DFT results

monoclinic BiCl<sub>2</sub>F (space group P2<sub>1</sub>/m, monoclinic); DD-r²SCANH with spin-orbit coupling; energy by which the lowest direct gap exceeds the band gap with the DD-r2SCANH functional: 0.17 eV
BaHgTe2 (space group I41/amd); r²SCAN+rVV10; formation energy per atom: -1.0 eV atom⁻¹
orthorhombic tin oxide (Sn<sub>3</sub>O<sub>4</sub>) (space group Aea2, orthorhombic); r²SCAN; formation energy per atom: -1.6 eV atom⁻¹
hexagonal lutetium osmium boride (LuOs<sub>3</sub>B<sub>2</sub>) (space group P6/mmm, hexagonal); r²SCAN; density: 16.20 g/cm3; energy above the lowest-energy combination of other phases: 90 meV/atom; cohesive energy (E<sub>coh</sub>): 7.21 eV atom⁻¹; N(E<sub>F</sub>): 0.45 per eV per atom
orthorhombic intermetallic Na<sub>4</sub>AuPb (space group Fmmm, orthorhombic); r²SCAN, from the optical spectrum; Drude plasma energy ħω_p: 3.42 eV
tetragonal intermetallic NiPt<sub>2</sub>Cu (space group P4/mmm, tetragonal); r²SCAN; max. atomic moment: 0.94 μB; saturation magnetization: 0.30 T; unsigned degree of spin polarisation at E<sub>F</sub>: 37 %; E(lowest non-FM order) − E(FM): 5 meV per magnetic atom
SrGa2SbH2 (space group Cm); r²SCAN; mean atomic volume: 21 Å³ per atom
orthorhombic titanium tantalum germanide (Ti<sub>2</sub>TaGe<sub>2</sub>) (space group Pmc2<sub>1</sub>, orthorhombic); r²SCAN; mean atomic volume: 16 Å³ per atom
Rb2Zn3Te4 (space group C222); r²SCAN+rVV10; density: 5.11 g/cm3; energy above the lowest-energy combination of other phases: 19 meV/atom; cohesive energy (E<sub>coh</sub>): 2.66 eV atom⁻¹
monoclinic YP<sub>5</sub>O<sub>14</sub> (space group C2/c, monoclinic); r²SCAN; ε<sub>s</sub>: 6
rhombohedral CaCN<sub>2</sub> (space group R-3m, rhombohedral); GGA-PBEsol; net spin moment: 0.0 Bohr magnetons per atom
orthorhombic TiO(SO<sub>4</sub>) (space group Pnma, orthorhombic); r²SCAN; formation energy per atom: -2.2 eV atom⁻¹ [observed: TiO(SO4) (phase not stated): formation enthalpy -1637 kJ/mol (298 K)]
cubic intermetallic ZrCu<sub>4</sub>In (space group F-43m, cubic); r²SCAN; mean atomic volume: 15 Å³ per atom
GaSeCl7 (space group R3m); r²SCAN+D4; main component V<sub>zz</sub> of the chlorine EFG tensor: 36.43 10²¹ V/m²; chlorine quadrupole asymmetry parameter: 0.01; ν<sub>NQR</sub>(³⁵Cl): 35.98 MHz; magnitude of the quadrupole coupling constant (QCC) of ³⁵Cl: 71.97 MHz
glaserite-type K<sub>3</sub>Na(SeO<sub>4</sub>)<sub>2</sub> (space group P-3m1, trigonal); r²SCAN+rVV10; density: 3.29 g/cm3; energy above the lowest-energy combination of other phases: -8 meV/atom; cohesive energy (E<sub>coh</sub>): 3.88 eV atom⁻¹
monoclinic potassium lithium titanium selenide (K<sub>2</sub>Li<sub>2</sub>TiSe<sub>4</sub>) (space group P2/c, monoclinic); HSE06; calculated E<sub>g</sub>: 3.2 eV
BaCu (space group P63/mmc), compare: mixture; LDA; LDA-calculated energy gap: 0.00 eV
monoclinic rubidium silver cadmium sulfide (RbAgCdS<sub>2</sub>) (space group P2<sub>1</sub>/c, monoclinic); r²SCAN+rVV10; net spin moment: 0.0 Bohr magnetons per atom
orthorhombic strontium tin chloride (SrSn<sub>2</sub>Cl<sub>6</sub>) (space group Pnma, orthorhombic); HSE06; calculated E<sub>g</sub>: 4.1 eV
LiZn2GaO4 (space group Pmn21); HSE06; formation energy per atom: -1.8 eV atom⁻¹
tetragonal InSbO<sub>4</sub> (space group I4<sub>1</sub>md, tetragonal); HSE06; calculated E<sub>g</sub>: 2.3 eV
orthorhombic CsH<sub>2</sub>F<sub>3</sub> (space group Imm2, orthorhombic); r²SCAN; formation energy per atom: -2.2 eV atom⁻¹
BiSI (space group Pmmn); HSE06+D3; calculated minimum vertical gap between the valence and conduction bands: 1.78 eV; density: 6.20 g/cm3; energy above the lowest-energy combination of other phases: 78 meV/atom [observed: BiSI (Pnma): smallest direct gap 1.63 eV (room-temperature photoluminescence peak); BiSI (paraelectric phase I, Pnma): density 6.6 g/cm³]
orthorhombic NbOBr<sub>2</sub> (space group Imm2, orthorhombic); HSE06; calculated E<sub>g</sub>: 1.8 eV
Ag2MgGeS4 (space group I-4); r²SCAN; net spin moment: 0.0 Bohr magnetons per atom
hexagonal barium tungsten phosphide (BaW<sub>3</sub>P<sub>3</sub>) (space group P6<sub>3</sub>/m, hexagonal); r²SCAN, from the Fermi surface; ⟨ħω_p⟩: 1.88 eV
hexagonal intermetallic BaSn<sub>3</sub> (space group P6<sub>3</sub>/mmc, hexagonal); linear response in PBEsol; electron-phonon interaction constant λ: 0.61
K3TlF4 (space group R3m), carriers: electrons; full matrix elements in PBEsol, on HSE06's bands; μ<sub>n</sub> computed using full matrix elements: 2 cm²/(V s)
tetragonal Tl<sub>4</sub>SeCl<sub>2</sub> (space group I-42d, tetragonal); r²SCAN+rVV10; net spin moment: 0.0 Bohr magnetons per atom
tetragonal intermetallic Mg<sub>4</sub>Pt<sub>4</sub>Ga (space group I4/mmm, tetragonal); GGA-PBE; density: 10.75 g/cm3; energy above the lowest-energy combination of other phases: 106 meV/atom; cohesive energy (E<sub>coh</sub>): 4.12 eV atom⁻¹; N(E<sub>F</sub>): 0.31 per eV per atom
rhombohedral lithium niobium fluoride (LiNbF<sub>6</sub>) (space group R-3, rhombohedral); r²SCAN; frequency of the highest optical mode at q = 0 neglecting LO–TO splitting: 686 cm^-1; Raman shift of the most intense peak: 686 cm^-1; scattering efficiency S of the strongest band at Raman shifts above 50 cm⁻¹: 69.7 10⁻⁹ per cm and steradian; combined scattering efficiency of all Raman peaks above 50 cm⁻¹ (longitudinal optical phonons omitted): 152.6 10⁻⁹ per cm and steradian; integrated intensity of the strongest Raman peak relative to the total above 50 cm⁻¹ (LO modes excluded): 46 %
chalcopyrite MgGeP<sub>2</sub>; r²SCAN; mean atomic volume: 22 Å³ per atom